DFT results

At the r2SCAN level, tetragonal Hf2 Si1 (space group I4/mcm, #140) shows an electronic density of states near the Fermi level (within about 0.2 eV) of 0.342 states/eV per atom, a polarization-averaged intraband plasma energy of 3.553 eV, an in-plane Drude plasma frequency of 2.778 eV, a ħω_p,c of 4.737 eV, a mean ρ_0 × λ over crystal directions of 20.79 10⁻¹⁶ Ω m² and a (ρλ)_ab of 31.57 10⁻¹⁶ Ω m².
At the PBEsol level, tetragonal Al2 Rh1 Ru1 (space group P4/mmm, #123) (2:2 superlattice) shows a phonon-limited basal-plane resistivity at 300 K of 8.099 μΩ cm, a c-axis electron-phonon resistivity at 300 K of 10.81 μΩ cm, a λ_e-ph of 0.253 and an electron MFP at 300 K of 15.35 nm.
At the r2SCAN level, rhombohedral C1 Na1 O1 P1 (space group R3m, #160) shows a ρ_calc of 1.683 g/cc.
In the lab, Au5Sn (R32) shows a band gap of 0 eV (a metal, no gap). According to vdW-DF-cx, ζ′-Au₅Sn has a calculated band gap of 0.00 eV.
In the lab, TiH2 (Fm-3m) shows a volume of 7.42 Å³/atom (diffraction). At the MS2 level, delta-TiH2 (space group Fm-3m) shows a volume per atom of 7.1 A^3/atom.
As measured, HgS (F-43m) has an optical gap of 0.54 eV (film, absorption edge from transmission and reflection). According to r2SCAN, β-HgS (space group F-43m) has a calculated band gap of 0.00 eV.
According to r2SCAN, tetragonal C2 Ti1 V1 (space group P4/mmm, #123) has a volume per atom of 9.5 A^3/atom.
According to LDA, tetragonal Ge2 Mo1 Si2 W1 (space group P4mm, #99) has a ΔE_f of -0.30 eV atom⁻¹.